tetragonal BaPbSn2O6 in P4/mmm, uniaxial strain ε = -0.5% along [100] / DFT-PBEsol / cell volume per atom 14 Å^3/atom
Ga5AlN6 in Cm, +2.4% biaxial strain in the (010) plane, other dimensions held / HSE06@PBE / computed smallest valence-to-conduction band gap at the same k-point 2.887 eV
B2 FeAl / WC / magnetic moment 0.4 μB per atom
orthorhombic SbB3P4 in Amm2 / rVV10 / cell volume per atom 19 Å^3/atom
HfTa3C2N2 in P3m1, -1.6% uniaxial strain along [0001] / SevenNet-l3i5 (machine-learned potential) / cell volume per atom 12 Å^3/atom
tetragonal LaCuOS in P4/nmm, biaxial ε∥ = -1%, (001) plane / DFT-PBEsol / cell volume per atom 16 Å^3/atom; vs expt.: unstrained LaCuOS (P4/nmm): volume = 17.00 Å³/atom (diffraction)
In4N2PSb in Cm / BLYP (remark: doubtful: it includes the strain energy of another functional's geometry) / ΔEf 0.3 eV/atom
K6MnO4 in P63mc / DFT-r2SCAN / magnetic moment 0.5 μB per atom
hexagonal K2VCS in P-6m2 / DFT-PBE / cell volume per atom 23 Å^3/atom
Li4PbN2 in I41/amd / PBE+D3(BJ) (remark: doubtful: the gap is so narrow that the bands may be inverted) / harmonic mean of the directional hole effective masses 0.800 m_e
tetragonal GeSi5N8 in I-4, biaxial ε∥ = +1.6%, (001) plane / PET-OMat-S+D3(BJ) (machine-learned potential) / energy relative to the unstrained structure 5.606 meV per atom / average in-plane stress (tensile positive) 5.686 GPa
C, two-dimensional crystal, +0.5% in-plane biaxial strain / DFT (LDA) / vacuum work function 4.7 eV
BaBSiH in P3m1 / PET-OMat-S (machine-learned potential) / bulk modulus 58 GPa
rhombohedral In2GaAlO6 in R3 / DFT-PBE / shear modulus (VRH average) 76.73 GPa / Young's modulus (Voigt–Reuss–Hill average) 201.2 GPa / C11 313.5 GPa / C12 143.5 GPa / C13 104.2 GPa
rhombohedral Y2ScInN4 in R-3m, +3% equibiaxial strain in (10-10), other strain components zero / PET-MAD-S 1.6+D3(BJ) (machine-learned potential) / energy relative to the unstrained structure 29.55 meV per atom / average in-plane stress (tensile positive) 11.18 GPa
cubic WS3 in Pm-3m / WC / electronic DOS in a window of about ±0.2 eV centered on the Fermi energy 0.633 states/eV per atom / mean Fermi speed 5.444 10⁵ m/s / shear modulus (VRH average) 42.83 GPa / Young's modulus (Voigt–Reuss–Hill average) 112.8 GPa / C11 236.4 GPa / C12 36.10 GPa